DFT results

HfCl2F2 (space group P2/c) was studied in r²SCAN+rVV10, where its cell volume per atom equals 22.4 Å^3/atom. orthorhombic Co$_3$Ni$_6$S$_8$ (space group Imm2) was studied in r2SCAN, where its cell volume per atom equals 14.5 Å^3/atom. CdAgNaF$_4$ (space group Imma, no. 74) was studied in r2SCAN, where its cell volume per atom equals 15.7 Å^3/atom. In the lab, IK3O5 (P4/ncc) shows a volume of 17.67 Å³/atom (diffraction). Within r2SCAN, tetragonal IK$_3$O$_5$ (space group P4/nmm) is found to have a cell volume per atom of 17.5 Å^3/atom.